We ran DFT (r2SCAN) on AlIn3N4 (Cm) (-0.75% biaxial strain in the (010) plane) and found that its electron effective mass is 0.11 electron masses.

When KLaZr2O6 (I-42m) (+1.6% biaxial strain in the (001) plane, other dimensions held) is calculated with DFT-PBE, the mean distance to the nearest neighbour is 2.233 Å, the shortest distance from Zr to its first shell of neighbours is 2.114 Å and the longest distance from Zr to its first shell of neighbours is 2.142 Å.

When As$_{3}$LaSb$_{2}$ (P$\bar{6}$m2, No. 187) (under biaxial strain of +1.5% in the (10$\bar{1}$0) plane) is calculated with DFT (r2SCAN), the lattice constant c is 10.86 Å, the density is 6.252 g/cm³, the mean distance to the nearest neighbour is 2.950 Å, the shortest distance from As to its first shell of neighbours is 2.909 Å, the longest distance from As to its first shell of neighbours is 3.095 Å and the strain normal to the (10-10) plane is -1.396 %.

When AlCu (P$\bar{6}$m2, No. 187) is calculated with DFT-PBE, the lowest optical phonon at the zone centre (negative if imaginary) is 170.8 cm⁻¹.

When niobium monophosphide (NbP) (I4$_{1}$md, No. 109) (under biaxial strain of -1% in the (001) plane) is calculated with MS2, the theoretical band gap is 0.00 eV. Experimentally, unstrained NbP (I41md) has a band gap of 0 eV (a metal, no gap).

We ran SCAN on BInNP (P3m1, No. 156) (under biaxial strain of -2.4% in the (0001) plane) and found that its energy relative to the unstrained cell is 16.19 meV/atom and its mean in-plane stress, positive in tension is -8.303 GPa.

We ran DFT-PBEsol on a two-dimensional crystal of MoSSe (biaxial in-plane strain ε = -1%) and found that its lowest optical phonon at the zone centre (negative if imaginary) is 207.8 cm⁻¹.

We ran PW91 on 1T-platinum(IV) selenide and found that its density of states within about 0.2 eV of the Fermi level is 0.234 states/eV per atom.

We ran PBE+D3(BJ) on ordered MoS$_{1.5}$Se$_{0.5}$ (P3m1, No. 156) and found that its elastic constant C33 is 66.18 GPa, its elastic constant C44 is 21.54 GPa and its Poisson's ratio (Hill average) is 0.205.

We ran DFT-PBEsol on C$_{3}$Ti$_{4}$ (R3m, No. 160) (uniaxial strain ∥ [0001]: +2%) and found that its lattice constant a is 3.054 Å, its lattice constant c is 29.81 Å, its density is 4.707 g/cm³, its mean distance to the nearest neighbour is 2.084 Å, its shortest distance from C to its first shell of neighbours is 2.047 Å and its longest distance from C to its first shell of neighbours is 2.224 Å.

When CaCdZnSb2 (P3m1) (-2% biaxial strain in the (0001) plane) is calculated with DFT-PBE, the energy relative to the unstrained cell is 6.264 meV/atom and the mean in-plane stress, positive in tension is -1.875 GPa.

When Mn3PtZn4 (Cmmm) (spins ferromagnetic) is calculated with DFT-PBE, the theoretical band gap is 0.00 eV.

When CCrSiTi (R3m, No. 160) is calculated with DFT-PBEsol, the density of states within about 0.2 eV of the Fermi level is 0.963 states/eV per atom and the mean Fermi velocity is 2.353 10⁵ m/s.

When orthorhombic iron ditelluride is calculated with DFT (LDA), the volume is 20.2 Å³ per atom. When FeTe2 (Pnnm) is measured, the volume is 21.44 Å³/atom (diffraction).

When AsBiCa$_{3}$ (Pm$\bar{3}$m, No. 221) is calculated with DFT-PBEsol, the volume is 32.4 Å³ per atom.

When Al3PAs2 (P3m1) is calculated with DFT-PBE, the hole mass (harmonic mean over directions) is 0.266 m_e, the shear modulus (Hill average) is 42.15 GPa, the Young's modulus (Hill average) is 105.8 GPa, the elastic constant C11 is 136.1 GPa and the elastic constant C12 is 44.32 GPa.

When 24R-carborundum (under biaxial strain of +1.5% in the (0001) plane) is calculated with SCAN, the theoretical smallest direct gap is 3.219 eV. As measured, unstrained SiC (3C, F-43m) has a smallest direct gap of 6.0 eV (298 K).

We ran LDA (VWN) on AgCl$_{2}$F$_{2}$In (P4mm, No. 99) and found that its theoretical band gap is 0.00 eV.

When ordered In$_{0.75}$Ga$_{0.25}$Te (Cm, No. 8) is calculated with PBE+D3(BJ), the mean distance from the Te site to its 3 nearest neighbours is 2.819 Å.

We ran DFT (r2SCAN) on ordered GeS$_{0.2}$Te$_{0.8}$ (Cm, No. 8) (under biaxial strain of +1.2% in the (001) plane) and found that its electron effective mass is 0.24 electron masses.

When ordered Ga$_{0.5}$Al$_{0.5}$N (P3m1, No. 156) (under biaxial strain of -1% in the (0001) plane) is calculated with SevenNet-0 (machine-learned potential), the energy relative to the unstrained cell is 2.949 meV/atom and the mean in-plane stress, positive in tension is -4.303 GPa.

When a two-dimensional crystal of MoSe$_{4}$Sn is calculated with hybrid DFT (HSE06) (remark: doubtful: this k-mesh is coarse for a metal), the work function is 5.33 eV.

When black arsenic (uniaxial strain ∥ [001]: +3%) is calculated with vdW-DF-cx, the theoretical band gap is 0.00 eV. Measurements on unstrained As (orthorhombic, Cmce) find a band gap of 0.3 eV (approximate, electrical gap, conductivity vs temperature).

We ran DFT-PBEsol on rock-salt ZnO (Fm-3m) (+2% uniaxial strain along [110], other dimensions held) and found that its mean distance to the nearest neighbour is 2.137 Å, its shortest distance from O to its first shell of neighbours is 2.137 Å and its longest distance from O to its first shell of neighbours is 2.158 Å.

We ran hybrid DFT (HSE06) on InScO3 (R32) and found that its theoretical smallest direct gap is 4.747 eV.

When cubic double perovskite strontium chromium rhenium oxide is calculated with SevenNet-0 (machine-learned potential), the volume is 12.5 Å³ per atom.

When MnO$_{6}$TiY$_{2}$ (P4/mmm, No. 123) is calculated with MACE-MPA-0 (machine-learned potential) (remark: without LO-TO splitting), the highest zone-center phonon is 694 cm⁻¹.

We ran PET-OMAD-S (machine-learned potential) on NiAs-type PtSb (P6$_{3}$/mmc, No. 194) (under biaxial strain of +1% in the (11$\bar{2}$0) plane) and found that its lowest optical phonon at the zone centre (negative if imaginary) is 49.43 cm⁻¹.

We ran DFT-PBEsol on ordered GeTe$_{0.25}$Se$_{0.75}$ (R3m, No. 160) (under 8 GPa) and found that its change in volume is -11.28 %.

We ran DFT (r2SCAN) on ZrSi5C6 (P3m1) and found that its volume is 11.3 Å³ per atom.

When Al$_{2}$O$_{6}$SrZr (R32, No. 155) (under 8 GPa) is calculated with DFT-PBE (remark: doubtful), the hole mass (harmonic mean over directions) is 1.931 m_e.

When barium titanium oxide (BaTiO$_{3}$) (Amm2, No. 38) (ε$_{biax}$ = +3% in the (001) plane, all other strains zero) is calculated with MACE-MPA-0 (machine-learned potential), the energy relative to the unstrained cell is 21.98 meV/atom and the mean in-plane stress, positive in tension is 7.938 GPa.